DFT results

Q: What does HSE06+D3(BJ) give for dehydroxylated pyrophyllite (Al<sub>2</sub>Si<sub>4</sub>O<sub>11</sub>)?
A: The volume is 13 Å^3/atom.
Experimentally, it has a volume of 13.06 Å³/atom (diffraction).

Task: estimate the AM05 result for GaAs (P42/mnm).
Answer: volume 24 Å^3/atom
In experiments on GaAs (F-43m), the volume is 22.59 Å³/atom (diffraction).

Q: What does r²SCAN give for VMo<sub>2</sub>SiC<sub>4</sub> (P3m1, #156)?
A: The volume is 12 Å^3/atom.

Q: What does LDA give for SrAg<sub>4</sub>P<sub>2</sub> (R-3m, #166)?
A: The volume is 19 Å^3/atom.

Q: What does r2SCAN-L give for CsCl-type RhAl?
A: The volume is 13 Å^3/atom.

Q: What does SG4 give for Sr<sub>2</sub>ThLi<sub>2</sub>S<sub>5</sub> (C2/m, #12)?
A: The volume is 22 Å^3/atom.

Task: estimate the r²SCAN result for Hf2ZrGa3 (Cmmm) (+1.5% biaxial strain in the (001) plane).
Answer: volume 19 Å^3/atom

Q: What does MACE-MPA-0 (machine-learned potential) give for Ag<sub>7</sub>Cu (Fm-3m, #225)?
A: The volume is 17 Å^3/atom.

Task: estimate the HSE12s+SOC result for Y<sub>3</sub>Au<sub>2</sub>Ga (P4/mmm, #123) (uniaxial [100] strain of -0.75%).
Answer: volume 23 Å^3/atom

Task: estimate the GGA-PBEsol result for K<sub>4</sub>InI<sub>3</sub>Br<sub>2</sub> (C2/m, #12) (uniaxial [010] strain of +3%).
Answer: volume 40 Å^3/atom

Task: estimate the GGA-PBEsol result for Mg<sub>2</sub>Zn<sub>3</sub>Se<sub>4</sub>Te (Imm2, #44) (under an applied pressure of 4 GPa).
Answer: volume 23 Å^3/atom

Q: What does GGA-PBEsol give for β-NaFeO2-type ZnGeN<sub>2</sub> (+2.25% (001) biaxial strain)?
A: The volume is 12 Å^3/atom.
In experiments on unstrained ZnGeN2 (Pna21), the volume is 11.40 Å³/atom (diffraction).

Q: What does BEEF-vdW give for In<sub>2</sub>AlAs<sub>2</sub>Sb (Imm2, #44)?
A: The volume is 30 Å^3/atom.

Task: estimate the GGA-PBEsol result for Pt3Cd2Cu (P-3m1).
Answer: volume 16 Å^3/atom

Q: What does AM05 give for InCu (P6<sub>3</sub>/mmc, #194)?
A: The volume is 18 Å^3/atom.

Q: What does r2SCAN+SOC give for TaNbMo<sub>8</sub> (Cmmm, #65) (+1% (001) biaxial strain)?
A: The volume is 16 Å^3/atom.

Q: What does GGA-PBEsol give for FrLuS<sub>2</sub> (P6<sub>3</sub>/mmc, #194)?
A: The volume is 27 Å^3/atom.

Task: estimate the vdW-DF3-opt2 result for VRu2Zn (P4/mmm) (at 16 GPa).
Answer: volume 13 Å^3/atom

Task: estimate the r²SCAN result for SnSi3 (P-6m2).
Answer: volume 23 Å^3/atom

Task: estimate the r²SCAN result for ZrTi3C4 (I4/mmm).
Answer: volume 11 Å^3/atom

Q: What does GGA-PBEsol give for NaY<sub>2</sub>AgSe<sub>4</sub> (P2/m, #10) (under an applied pressure of 2 GPa)?
A: The volume is 23 Å^3/atom.

Q: What does LDA give for Zn2GeSiAs4 (I-42m)?
A: The volume is 21 Å^3/atom.

Task: estimate the PET-OMat-S (machine-learned potential) result for Hg<sub>2</sub>Zn<sub>4</sub>S<sub>5</sub>Se (R3m, #160) (-1% (0001) biaxial strain).
Answer: volume 23 Å^3/atom

Task: estimate the r2SCAN+SOC result for α-Ta<sub>2</sub>C (P-3m1, #164).
Answer: volume 14 Å^3/atom
Measurements on it find a volume of 13.77 Å³/atom (293 K, diffraction).

Q: What does HSE06 give for SiSn (Amm2, #38)?
A: The volume is 27 Å^3/atom.

Q: What does HSE06 give for ZnTl<sub>2</sub>Se<sub>4</sub> (P-42m, #111)?
A: The volume is 29 Å^3/atom.

Task: estimate the PET-MAD-S 1.6+D3(BJ) (machine-learned potential) result for CsRbI<sub>2</sub> (P4/mmm, #123).
Answer: volume 44 Å^3/atom

Q: What does GGA-PBEsol give for KPtO6I (P312) (+1.5% biaxial strain in the (11-20) plane)?
A: The volume is 16 Å^3/atom.

Task: estimate the HSE06 result for B<sub>4</sub>N<sub>2</sub>PAs (P3m1, #156) (under an applied pressure of 3 GPa).
Answer: volume 9 Å^3/atom

Q: What does GGA-PBEsol give for Mg3SnO (Pm-3m)?
A: The volume is 16 Å^3/atom.

Task: estimate the r2SCAN+D4 result for ICl<sub>3</sub> (P-1, #2).
Answer: volume 30 Å^3/atom
When it is measured, the volume is 29.24 Å³/atom (123 K, diffraction).

Task: estimate the r²SCAN result for Ta5TiN6 (Imm2).
Answer: volume 11 Å^3/atom